Crystal  Symmetry  experiment  Theory  Result
Tl4As2O7  P-3m1, #164  -  r2SCAN with spin–orbit coupling  magnitude of the valence-band spin splitting 0.00 meV; valence-band spin-splitting constant 0.00 eV Å; conduction-electron spin splitting 0.00 meV; spin-splitting coefficient α for conduction electrons 0.00 eV Å
LaYRhPt  Amm2, #38  -  r2SCAN meta-GGA  ε″ (interband, 3 eV) 14; ε″ (interband, 5 eV) 7.9
CrFeCoSi  F-43m  CrFeCoSi (alloy, Fm-3m): saturation moment per atom 0.705 μB (saturation magnetization)  r2SCAN meta-GGA  saturation magnetization 0.81 T; spin polarization of the density of states at the Fermi level 100 %
Ag5Au  Cmmm, #65  -  r2SCAN meta-GGA  Ag–Ag nearest-neighbor distance 2.90 Å; Ag–Au nearest-neighbor distance 2.90 Å